DFT results

Compound & Space group & System & Functional & Volume per atom [Å³/atom] & experiment \\
\hline
orthorhombic MgLa2CN & Cmmm & 1/1 superlattice & PET-OMAD-S (machine-learned potential) & 19.9 & - \\
RuWCo2 & Pmm2 & 1 + 1 superlattice & PET-OMat-S (machine-learned potential) & 12.6 & - \\
orthorhombic intermetallic NbNi2 & Immm & - & DFT (PBEsol) & 12.6 & - \\
zinc-blende CdSe & F-43m & - & vdW-DF3-opt2 & 29.0 & CdSe (P63mc): volume = 28.05 Å³/atom (diffraction) \\
rhombohedral intermetallic Zr4CuZnGa2 & R-3m & - & SevenNet-0 (machine-learned potential) & 18.5 & - \\
monoclinic intermetallic Mg2Rh2Ga3 & C2/m & - & DFT (PBEsol) & 16.4 & - \\
chalcopyrite CuBS2 & - & - & SevenNet-0+D3(BJ) (machine-learned potential) & 13.7 & - \\
La2Lu2SiGeO & I4mm & 1 + 1 superlattice & hybrid DFT (HSE06) & 23.4 & - \\